Simulation summary

* AlIn3S4 in C2/m, Cm order with 0% unlike pairs: GGA-PBEsol average volume per atom 22.5 A^3/atom
* MnIr2Sn4 in R-3m: GGA-PBEsol (remark: not the ground state) average volume per atom 19.0 A^3/atom
* UAgGa in P63/mmc, No. 194: GGA-PBEsol average volume per atom 18.7 A^3/atom
* MgPb4S3Se2 in I4/mmm, No. 139: GGA-PBEsol average volume per atom 25.6 A^3/atom
* Ni2InSn3 in Pn-3m, No. 224: r2SCAN+rVV10 average volume per atom 19.5 A^3/atom
* Ir3Ni in P4/mmm, No. 123: GGA-PBEsol average volume per atom 13.2 A^3/atom
* Cu3Ga in Fm-3m, No. 225: r2SCAN+SOC average volume per atom 12.2 A^3/atom
* C6H4ClNO2 in P1, at 2 GPa: rVV10 average volume per atom 9.9 A^3/atom [experiment: C6H4ClNO2 (P1) at ambient pressure: volume 11.08 Å³/atom (90 K, diffraction)]
* ZnGaAlS4 in I-4, No. 82: MACE-MPA-0 (machine-learned potential) average volume per atom 21.6 A^3/atom
* D03 Fe3Si: HSE average volume per atom 11.8 A^3/atom [experiment: volume 11.34 Å³/atom (diffraction)]
* VSnO4 in Pmn21: GGA-PBEsol average volume per atom 12.1 A^3/atom
* Hg5ZnS2Te4 in P3m1, +2% uniaxial strain along [1-100]: PET-OMat-S (machine-learned potential) average volume per atom 32.5 A^3/atom
* RbZn2I5 in C2: HSE average volume per atom 44.3 A^3/atom
* Cr3WTi2C6 in C2/m, -4.5% uniaxial strain along [010]: PET-OMat-S (machine-learned potential) average volume per atom 9.2 A^3/atom
* ordered SrHf0.5Zr0.5F6 in C222, No. 21: PET-MAD-S 1.6 (machine-learned potential) average volume per atom 13.7 A^3/atom
* Co10NiPtAl4 in Imm2, -1.5% uniaxial strain along [100]: GGA-PBEsol average volume per atom 11.2 A^3/atom